DFT results

Formula & Symmetry & System & expt. & Theory & Remark & Static dielectric constant ε0 \\
\hline
trigonal GaAl2PAs2 & #156 & -1% [0001] uniaxial strain & - & PBEsol & - & 12.3 \\
zinc-blende scandium nitride & - & - & ScN (Fm-3m): static permittivity 29.5 (film, spectroscopic ellipsometry) & PBE & - & 13.4 \\
monoclinic hafnium trisulfide & #11 & +1.5% isotropic strain within the (001) plane & - & PBE+D3(BJ) & doubtful & 10.9 \\
tetragonal PTO & #99 & +1.2% isotropic strain within the (100) plane & unstrained PbTiO3 (P4mm): static permittivity 200 (ceramic, approximate) & PBE & - & 32.1 \\